DFT (PBEsol) predicts that ordered Hf0.5Ti0.5N in P4/nmm (superlattice period 2 + 2) has a Debye temperature ΘD from the average sound velocity of 625.2 K.
DFT (PBEsol) predicts that WRuRhAl in P4mm has a V/N of 14 Å³/atom.
PET-OMAD-S (machine-learned potential) gives AlN (aluminum nitride) (under 5 GPa) an isotropic shear modulus μ (Hill approximation) of 119.4 GPa, a Hill-averaged Young's modulus of 302.6 GPa, a c11 of 399.2 GPa, a c12 of 153.7 GPa, a c13 of 115.8 GPa and a c33 of 383.4 GPa. Measurements on AlN (P63mc) at ambient pressure find a shear modulus of 131 GPa (ceramic, average over several tests, plate impact tests), a Young's modulus of 308 GPa (298 K) and a C11 of 410 GPa. Measurements on AlN (wurtzite, P63mc) at ambient pressure find a C12 of 149 GPa (298 K), a C13 of 100 GPa (300 K) and a C33 of 390 GPa (300 K).
DFT (PBEsol) gives InAl in Fd-3m (remark: without LO-TO splitting) a maximum zone-center phonon frequency (no LO-TO splitting) of 146 1/cm.
DFT (PBE) predicts that AgCuSn2 in Pmm2 (remark: doubtful) has an average vF of 9.308 10⁵ m/s.
DFT (PBEsol) gives GaB3As4 in P-43m an isotropic shear modulus μ (Hill approximation) of 89.51 GPa, a Hill-averaged Young's modulus of 213.3 GPa, a maximum zone-centre phonon frequency ω_max of the modelled cell of 639.6 1/cm, an energy relative to the composition-weighted average of GaAs and BAs in their F-43m forms of 172.2 meV per atom, an isotropic Poisson ratio (VRH) of 0.191 and an empirical Vickers hardness estimate of 13.52 GPa.
DFT (PBE) predicts that NaNbO3 (sodium niobate) in R3c (remark: doubtful) has a CBM effective mass of 1.03 m_e.
PET-OMAD-S (machine-learned potential) gives WSi in Pm-3m an E_form of 0.0 eV per atom.
DFT (PBEsol) predicts that tetragonal strontium molybdate has an E_form of -2.6 eV per atom. Measurements on it find a formation enthalpy of -370 kcal/mol (298 K).
DFT (PBE) predicts that anatase titanium dioxide (under 4.5 GPa) has a V/N of 11 Å³/atom. In the lab, TiO2 (I41/amd) at ambient pressure shows a volume of 11.36 Å³/atom (diffraction).
DFT (PBEsol) predicts that AlB2-type hafnium diboride in P6/mmm (under 2.5 GPa) has a lattice parameter a of 3.119 angstrom, a cell parameter along the c axis of 3.442 angstrom, a mass density of 11.46 g/cm3, an average nearest-neighbour interatomic distance of 2.031 angstrom, a shortest B–X distance (X in the first shell) of 1.801 angstrom and a largest B–ligand distance in the first coordination shell of 1.801 angstrom. As measured, HfB2 (P6/mmm) at ambient pressure has a density of 11.2 g/cm³ (ceramic, bulk density). As measured, HfB2 (ZrB2 type, hexagonal, P6/mmm) at ambient pressure has a = 3.141, c = 3.47 Å (X-ray diffraction).
DFT-LDA gives IrCu in P4/mmm a Debye temperature ΘD from the average sound velocity of 313.7 K.